Formula  Symmetry  Case  lab value  Method  Remark  Result
Na5NiSO2  P4/mmm  (100)-plane biaxial strain: -1%  unstrained Na5NiSO2 (P4/mmm): volume = 18.99 Å³/atom (diffraction)  MACE-MPA-0 (machine-learned potential)  -  volume 19.5 Å³/atom
Ni  -  ↑↓↑↓ spin stacking of (001) planes  Ni (Fm-3m): volume = 10.94 Å³/atom (293 K, diffraction)  RPBE  -  volume 11.2 Å³/atom
NbSi4CGe4  R3m  -  -  LDA  -  energy of formation 0.35 eV/atom
TiMoS4  Pm  -  -  GFN1-xTB (tight binding)  -  volume 17.4 Å³/atom
NaLaHf2O6  P4/mmm  under 3 GPa pressure  -  GGA-PBEsol  -  calculated band gap 3.65 eV
FeNbSe4  P2/m  -  -  r²SCAN  doubtful: it includes the strain energy of another functional's geometry  energy of formation -0.51 eV/atom
HfTiSi2  P21/m  +2% strain along [010], no Poisson relaxation  -  LDA  -  density of states within about 0.2 eV of the Fermi level 0.263 states/eV per atom; uniaxial stress, positive in tension 5.308 GPa
MoS2  -  two-dimensional structure, -1% uniaxial strain along the shortest lattice vector  -  LDA  -  calculated band gap 1.67 eV
In3AlP2Bi2  R3m  -  -  SevenNet-l3i5 (machine-learned potential)  without LO-TO splitting  top optical phonon 311 cm-1
Cu2TlInSe4  I-4  uniaxial strain ∥ [001]: +1.2%  -  GGA-PBE  -  lattice constant a 5.883 Å; lattice constant c 12.07 Å; density 6.059 g/cm³; mean distance to the nearest neighbour 2.511 Å; shortest distance from Cu to its first shell of neighbours 2.445 Å; longest distance from Cu to its first shell of neighbours 2.451 Å
SrRuO3  I4/mcm  uniaxial strain ∥ [100]: +2.4%  unstrained SrRuO3 (perovskite, Pnma): ordered moment = 1.4 μB (for Ru, neutron diffraction)  SCAN  -  density of states within about 0.2 eV of the Fermi level 0.623 states/eV per atom; spin polarisation near the Fermi level 23.13 %; largest spin moment on one atom 0.140 μB
BiAlO3  P4mm  -  -  PW91  doubtful: it includes the strain energy of another functional's geometry  energy of formation -2.18 eV/atom